Computed values

r2SCAN predicts that N8 Nb4 Zr3 (space group Cm) has a heat of formation of -1.52 eV atom⁻¹. r²SCAN+rVV10 gives α-quartz germanium(IV) oxide (space group P3_121) a heat of formation of -1.80 eV atom⁻¹. Measurements on it find a formation enthalpy of -551 kJ/mol (hexagonal, 298 K). r²SCAN+rVV10 predicts that MgNb2RuSe6 (space group P2/m) has a heat of formation of -0.93 eV atom⁻¹. r²SCAN+U predicts that Y3NiO6 (space group R-3) has a heat of formation of -3.16 eV atom⁻¹. r2SCAN gives In1 N3 Ti3 (space group Pmmm) a heat of formation of -1.64 eV atom⁻¹. r2SCAN predicts that Y10NiAl3 (space group P63/mmc) has a heat of formation of -0.28 eV atom⁻¹. r²SCAN+rVV10 gives Cr1 F1 Se3 Zr1 (space group P2_1/m) a heat of formation of -1.65 eV atom⁻¹. r²SCAN+rVV10 predicts that O5 Pb2 Zr1 (space group P2_1/c) has a heat of formation of -2.09 eV atom⁻¹. r2SCAN predicts that Ir1 Ta1 (space group P2_1/m) has a heat of formation of -0.65 eV atom⁻¹. r2SCAN predicts that Ba1 O6 Pd1 Sc2 (space group P2_1/c) has a heat of formation of -2.69 eV atom⁻¹. r2SCAN gives Cr3Ge2Te4 (space group Cm) a heat of formation of 0.07 eV atom⁻¹. r²SCAN+U gives Cu8 F60 Mn1 Ta10 (space group P-1) a heat of formation of -3.01 eV atom⁻¹. r2SCAN gives Ba1 Co1 N1 (space group Pbcm) a heat of formation of -0.55 eV atom⁻¹. r²SCAN+U predicts that CoO (space group P63/mmc) has a heat of formation of -1.13 eV atom⁻¹. In the lab, CoO (Fm-3m) shows a formation enthalpy of -237.9 kJ/mol, or -1.233 eV/atom. r2SCAN predicts that Co2 Fe2 Ge1 Sn1 Ti2 (space group P4mm) has a heat of formation of -0.29 eV atom⁻¹. r²SCAN+rVV10 predicts that Ag1 S6 Sb2 Ta1 (space group Pmc2_1) has a heat of formation of -0.52 eV atom⁻¹. r²SCAN+rVV10 gives Cu2 Hg2 O5 Sn1 (space group P-1) a heat of formation of -0.85 eV atom⁻¹. r²SCAN+U predicts that F2 Fe1 Na1 O1 (space group P6_3/mmc) has a heat of formation of -2.46 eV atom⁻¹. r²SCAN+rVV10 predicts that Sn2Sb2Te5 (space group P-3m1) has a heat of formation of -0.20 eV atom⁻¹. r²SCAN+rVV10 predicts that CuAlSn2O6 (space group C2/m) has a heat of formation of -1.92 eV atom⁻¹. r²SCAN+rVV10 gives Ga2Sn2O3 (space group C2/m) a heat of formation of -1.47 eV atom⁻¹. PBEsol predicts that MoFe3Al6Si2 (space group P4/nmm) has a heat of formation of -0.39 eV atom⁻¹. r2SCAN predicts that S5 Si1 Sr2 Zn1 (space group Cc) has a heat of formation of -1.55 eV atom⁻¹. r2SCAN predicts that CaMgCoSnS4 (space group P3m1) has a heat of formation of -1.22 eV atom⁻¹. r2SCAN predicts that Co2 Cu1 In1 Mn1 Si1 (space group R3m) has a heat of formation of -0.21 eV atom⁻¹. r²SCAN+U gives Cu3NiO6 (space group R-3) a heat of formation of -0.71 eV atom⁻¹. r2SCAN gives sodium manganese(III) oxide (space group C2/c) a heat of formation of -2.04 eV atom⁻¹. r²SCAN+U gives Cu1 O6 Sr2 Ta1 (space group I4/m) a heat of formation of -2.69 eV atom⁻¹. HSE06 predicts that Mo1 O6 Pb1 Ra2 (space group C2/m) has a heat of formation of -2.14 eV atom⁻¹. r2SCAN predicts that Ba4Mn6BiSbAs6 (space group Immm) has a heat of formation of -0.94 eV atom⁻¹. r2SCAN predicts that 1T-Sc2CCl2 has a heat of formation of -1.82 eV atom⁻¹. r²SCAN+rVV10 gives IrMoO5 (space group P-1) a heat of formation of -1.59 eV atom⁻¹.